[LAK] ZnTe (F-43m), -3.6% biaxial strain in the (001) plane: volume = 29 Å³ per atom; vs experiment: unstrained ZnTe (F-43m): volume 28.22 Å³/atom (diffraction)
[GGA-PBEsol] tantalum metal (Im-3m), at 3 GPa: volume = 17 Å³ per atom; vs experiment: Ta (Im-3m) at ambient pressure: volume 18.06 Å³/atom (diffraction)
[MEAM (force field)] bcc vanadium metal, (001) biaxial strain, ε = -1%: volume = 14 Å³ per atom; vs experiment: unstrained V (Im-3m): volume 13.85 Å³/atom (diffraction)
[MACE-MPA-0 (machine-learned potential)] B2 YAu (Pm-3m): volume = 24 Å³ per atom; vs experiment: volume 22.54 Å³/atom (diffraction)
[CHGNet 0.3.0 (machine-learned potential)] WC-type niobium mononitride (P-6m2), -1% axial strain in the [11-20] direction: volume = 11 Å³ per atom; vs experiment: unstrained NbN (P-6m2): volume 10.44 Å³/atom (diffraction)
[GGA-PBE] TiAl3-type TaNi3: volume = 12 Å³ per atom; vs experiment: volume 12.26 Å³/atom (diffraction)
[SCC-DFTB (tight binding)] hexagonal diamond Si (P63/mmc), +1% uniaxial strain along [11-20]: volume = 20 Å³ per atom; vs experiment: unstrained Si (Fd-3m): volume 20.02 Å³/atom (diffraction)
[r²SCAN] yttrium dialuminide (Fd-3m): volume = 20 Å³ per atom